Computed values

Formula & Space group & Case & Functional & Result & experimental value \\
\hline
hexagonal Mo3ReS8 & P-6m2 & +1% uniaxial strain along [11-20] & PBE+D3(BJ) & unit-cell parameter c 23.92 Å; D_calc 5.873 g/cc; average nearest-neighbor distance 2.395 Å; shortest S–neighbor distance in the first coordination shell 2.391 Å; maximum distance from S to its first-shell neighbors 2.405 Å; ⟨ε_⊥⟩ -0.173 % & - \\
half-Heusler TiNiSi & - & - & MACE-MPA-0+D3(BJ) (machine-learned potential) & mean atomic volume 13.9 Å3/atom & TiNiSi (Pnma): volume = 13.19 Å³/atom (diffraction) \\
Ni3Cd4 & C2/m & - & PET-OMat-S (machine-learned potential) & lowest zone-center optical phonon frequency (negative if imaginary) 52.86 cm-1 & - \\
zirconium diselenide (ZrSe2) & - & isolated sheet & DFT (PBEsol) & formation enthalpy -1.32 eV/atom & - \\